Simulation summary

According to r2SCAN, the (110) surface of CdO [Fm-3m] (6.6 Å film) has a computed band gap of 0.00 eV. Experimentally, bulk CdO (Fm-3m) has an optical gap of 2.3 eV.
At the HSE06 level, the (100) surface of NbAs [I41md] (6.9 Å film) shows a work function Φ of 4.73 eV.
At the PBEsol level, the (010) surface of HfZrN2 [C2/m] (4.8 Å film) shows a density of electronic states g(E) within roughly 0.2 eV on either side of the Fermi level of 0.618 states/eV per atom.
According to PBE+D3(BJ), TiSSe [P3m1] has a density of electronic states g(E) within roughly 0.2 eV on either side of the Fermi level of 0.249 states/eV per atom and an avg. Fermi velocity v_F of 3.661 10⁵ m/s.
According to PBEsol, PbCdS2 [R-3m] has an atomic volume of 22.5 Å³ per atom.
According to PBE+D3(BJ), GeSe2 [Ibam] has an atomic volume of 28.2 Å³ per atom.
According to rev-vdW-DF2, an isolated sheet of α-plumbous oxide [P4/nmm] (1 ML) has a computed band gap of 2.51 eV. Experiment gives bulk PbO (tetragonal alpha-PbO (litharge), P4/nmm) a band gap of 1.8 eV (single crystal, reflectivity).
According to revPBE, the (110) surface of Ir-Co-Ni compound IrCo2Ni [Pmmm] (6.3 Å thick layer) (remark: not the ground state) has a magnetic moment per atom of 1.19 μ_B/atom.
According to RPBE, an isolated sheet of HfTaS2TeSe has a computed band gap of 0.00 eV.
According to PBEsol, Nb2CP MAX phase(11-20) (8.2 Å thick layer) has a computed band gap of 0.00 eV.
According to PBEsol, a sheet of HfZrV2S3Se5 has a work function Φ of 5.41 eV.
According to PBEsol, the (110) surface of HfNF [F-43m] (5.4 Å film) has a surface energy per unit area of 1.30 J/m2.
According to PBE, the (010) surface of InGaN2 [Cm] (8.5 Å film) has a valence band maximum below the vacuum level of 5.45 eV.
According to LDA, a neutral gallium vacancy (V_Ga) (site 1 of 2) in gallium aluminum arsenide (GaAl2As3) [P3m1] (simulation box of 36 atoms) has a computed largest gap near E_F of 0.372 eV and a computed energy gap between occupied and unoccupied states of 0.000 eV.
According to PBEsol+U, a substitutional vanadium impurity at the tungsten site in zinc tungsten oxide [F-43m] (25% V doping) has a total magnetic moment per cell of 1 μ_B and a max. atomic spin moment m_s of 0.216 μ_B.
According to PBE, the (10-10) surface of In-Sn compound InSn [P6_3/mmc] (12.0 Å thick layer) has a density of electronic states g(E) within roughly 0.2 eV on either side of the Fermi level of 0.575 states/eV per atom.